First-principles data

Zn7S5SeTe [R3m] was studied in HSE06, where its calculated widest gap near the Fermi level equals 1.201 eV and its calculated gap between filled and empty levels equals 1.201 eV.
Within r²SCAN, a S substitutional on O (site 4 of 4) in Mn₄MgO₈ [No. 5] (1/16 substitution) is found to have a calculated widest gap near the Fermi level of 0.731 eV and a calculated gap between filled and empty levels of 0.731 eV.
Experimentally, undoped InN (phase not stated) has a band gap of 0.7 eV (approximate, revised value). A Zn substitutional on In in rock salt InN [No. 225] (1/16 substitution) was studied in r2SCAN+rVV10, where its calculated widest gap near the Fermi level equals 0.492 eV and its calculated gap between filled and empty levels equals 0.000 eV.
TiZr₂HfS₈ [No. 1] was studied in HLE17, where its calculated widest gap near the Fermi level equals 0.714 eV and its calculated gap between filled and empty levels equals 0.714 eV.
A neutral S-site vacancy in AgYS₂ [No. 113] (32-site supercell) was studied in PBEsol, where its calculated widest gap near the Fermi level equals 1.474 eV and its calculated gap between filled and empty levels equals 1.474 eV.
Within HSE06, a P substitutional on Se (site 2 of 2) in Ge₃Se₂Te [No. 156] (1/8 substitution) is found to have a calculated widest gap near the Fermi level of 0.231 eV and a calculated gap between filled and empty levels of 0.000 eV.
IrNaCs₂Cl₆ [No. 164] was studied in HSE06, where its calculated widest gap near the Fermi level equals 3.717 eV and its calculated gap between filled and empty levels equals 3.717 eV.
Al₅Ga₂InN₈ [No. 25] was studied in HSE06, where its calculated widest gap near the Fermi level equals 3.244 eV and its calculated gap between filled and empty levels equals 3.244 eV.
Within RS-DDH, MnLi₃O₄ [No. 31] is found to have a calculated widest gap near the Fermi level of 4.628 eV, a calculated gap between filled and empty levels of 4.628 eV and a largest spin moment on one atom of 1.673 μB.
Experimentally, GdCrO3 (Pnma) has an optical gap of 3.21 eV (from a Tauc plot for a direct gap, at an unstated temperature, by diffuse reflectance, on a powder). GdCrO3 [Pnma] was studied in DD-r2SCANH (remark: not the ground state), where its calculated widest gap near the Fermi level equals 3.997 eV, its calculated gap between filled and empty levels equals 3.997 eV and its largest spin moment on one atom equals 6.944 μB.
A neutral native N interstitial in GaIn₆ScN₈ [No. 6] (32-site supercell) was studied in r2SCAN+D3(BJ) (remark: doubtful), where its calculated widest gap near the Fermi level equals 0.218 eV.
In the lab, undoped GdSF (P4/nmm) shows a band gap of 2.53 eV (optical absorption edge). Within r²SCAN, a neutral native F interstitial in GdSF [No. 129] (24-site supercell) (remark: doubtful: the cell isn't fully relaxed) is found to have a calculated widest gap near the Fermi level of 0.889 eV and a calculated gap between filled and empty levels of 0.889 eV.
Experiment gives TiS2 (P-3m1) a band gap of 0.3 eV (give or take 0.1, an indirect gap, at an unstated temperature, by angle-resolved photoemission, on a nearly stoichiometric sample). Within r2SCAN+D3(BJ)-ATM+SOC, Se substituting for Ti in 1T-TiS2 [P-3m1] (1 in 9) is found to have a calculated widest gap near the Fermi level of 0.495 eV and a calculated gap between filled and empty levels of 0.495 eV.
Within r²SCAN, CsNa2F3 [Immm] is found to have a calculated widest gap near the Fermi level of 6.545 eV and a calculated gap between filled and empty levels of 6.545 eV.
Experiment gives undoped YCuO2 (phase not stated) an optical gap of 3.5 eV. V substituting for Cu in 2H-YCuO2 [P63/mmc] (1 in 8) was studied in HSE06 (remark: doubtful), where its calculated widest gap near the Fermi level equals 1.288 eV.
In experiments on undoped V2Ni3O8 (Kagome staircase, Cmce), the band gap is 2.29 eV (single crystal, 300 K, optical absorption). A Bi substitutional on Ni (site 1 of 2) in kagome-staircase V₂Ni₃O₈ (1/6 substitution) was studied in DD-RSH-CAM, where its calculated widest gap near the Fermi level equals 1.647 eV, its calculated gap between filled and empty levels equals 0.416 eV, its net spin moment of the cell equals 9 μB and its largest spin moment on one atom equals 1.846 μB.